Computed values

Mg2Zn2S3Se (space group P3m1) by BLYP -> electron effective mass m* 0.18 mₑ
Nb4CN3 (space group Cmmm), +3% shear strain between [001] and [100] by DFT (r2SCAN) -> DOS within ~0.2 eV of E_F 0.373 states/eV per atom, E_strain 6.819 meV/atom, shearing stress 6.871 GPa
TaMo2ReS8 (space group Pmm2), -1% biaxial strain in the (010) plane by PBE+D3(BJ) -> volume 17.2 A^3/atom
palladium thallium arsenide Pd5TlAs (space group P4/mmm, #123), +2% uniaxial deformation along [100] by DFT (r2SCAN) -> lattice parameter c 7.093 Å, calculated density 11.56 g/cm³, mean nearest-neighbor separation 2.604 Å, smallest first-neighbour distance of palladium 2.482 Å, distance from Pd to its farthest first-shell neighbor 2.931 Å, mean transverse strain ε_trans -0.758 %; vs experimental value: unstrained Pd5TlAs (P4/mmm): a = 4.001, c = 7.043 Å (powder XRD)
hexagonal PtSn, +1% uniaxial deformation along [1-100] by DFT-PBEsol -> volume 20.1 A^3/atom; vs experimental value: unstrained PtSn (P63/mmc): volume = 19.78 Å³/atom (diffraction)
Ga2AsBi (space group P-4m2), at 2 GPa by DFT-PBEsol -> volume 21.4 A^3/atom
aluminum gallium oxide AlGaO3 (space group R3c, #161), under biaxial strain of +3.6% in the (0001) plane by DFT (LDA) -> volume 9.3 A^3/atom
AgBP2S6, two-dimensional structure, biaxial strain ε_∥ = +1.5% by DFT-PBE -> electron effective mass m* 0.66 mₑ